DFT results

We ran revPBE on rocksalt ZrN (space group #225) (-0.75% uniaxial deformation along [001]) and found that its volume is 12.2 Å³ per atom. Measurements on unstrained ZrN (Fm-3m) find a volume of 11.99 Å³/atom (diffraction).
When Pb3HfTi2O9 (space group Cmmm) is calculated with PBEsol+U, the volume is 12.9 Å³ per atom.
When Al2GaP3 (space group #44) is calculated with PET-MAD-S 1.6 (machine-learned potential), the volume is 20.4 Å³ per atom.
When 2H-CuAlO2 (space group #194) (under 12 GPa pressure) is calculated with LDA, the volume is 9.1 Å³ per atom. Experimentally, CuAlO2 (P63/mmc) at ambient pressure has a volume of 9.99 Å³/atom (diffraction).
We ran PET-MAD-S 1.6 (machine-learned potential) on vacancy-ordered double perovskite Cs2TeCl6 (-1% uniaxial deformation along [110]) and found that its volume is 32.4 Å³ per atom. Experimentally, unstrained Cs2TeCl6 (Fm-3m) has a volume of 31.69 Å³/atom (diffraction).
When alpha-Hf is calculated with PBEsol+U, the volume is 21.5 Å³ per atom. In experiments on it, the volume is 22.35 Å³/atom (diffraction).
We ran SevenNet-l3i5 (machine-learned potential) on MnCoAgSn (space group #216) (-0.8% uniaxial deformation along [111]) and found that its volume is 16.0 Å³ per atom.
When Lu2GaScO6 (space group P4/mmm) (at 10 GPa) is calculated with MACE-MPA-0 (machine-learned potential), the volume is 11.2 Å³ per atom.
We ran SevenNet-l3i5 (machine-learned potential) on CSi2O6 (space group #5) and found that its volume is 10.8 Å³ per atom.
We ran PBEsol on NbTi3Si4 (space group #47) and found that its volume is 14.5 Å³ per atom.
We ran LDA on PbSnSe2 (space group #166) and found that its volume is 26.4 Å³ per atom.
When stishovite (SiO2) (+2.4% uniaxial deformation along [110]) is calculated with PBE, the volume is 8.2 Å³ per atom. In experiments on unstrained SiO2 (P42/mnm), the volume is 7.75 Å³/atom (diffraction).
When PdAg2Cu3Sn2 (space group #6) (-1.6% uniaxial deformation along [100]) is calculated with PET-MAD-S 1.6 (machine-learned potential), the volume is 15.9 Å³ per atom.
We ran PBEsol on rocksalt TiN (+2% isotropic strain within the (110) plane) and found that its volume is 9.6 Å³ per atom. Measurements on unstrained TiN (Fm-3m) find a volume of 9.49 Å³/atom (diffraction).
When D03 TaW3 is calculated with PBE, the volume is 16.6 Å³ per atom.
When GeSi4C5 (space group #160) is calculated with PET-OMat-S (machine-learned potential), the volume is 10.8 Å³ per atom.
We ran PBEsol on In4GaAsSb4 (space group R-3m) and found that its volume is 25.6 Å³ per atom.
When SiGe (space group #160) is calculated with AM05, the volume is 21.8 Å³ per atom.
We ran r2SCAN on hexagonal Laves phase HfAl2 (+2% isotropic strain within the (0001) plane) and found that its volume is 17.5 Å³ per atom.
We ran PBEsol on Cu2ThN2 (space group #147) (under 6 GPa pressure) and found that its volume is 12.7 Å³ per atom.
When V3Te2Se (space group #187) is calculated with PBEsol, the volume is 18.6 Å³ per atom.
When hexagonal TaB2 (under 2 GPa pressure) is calculated with SCAN, the volume is 9.0 Å³ per atom. Measurements on TaB2 (P6/mmm) at ambient pressure find a volume of 8.90 Å³/atom (diffraction).
We ran r2SCAN on Al6N5P (space group #156) and found that its volume is 11.7 Å³ per atom.
We ran MACE-MPA-0 (machine-learned potential) on Pb2OFCl (space group #67) and found that its volume is 22.3 Å³ per atom. When it is measured, the volume is 20.66 Å³/atom (diffraction).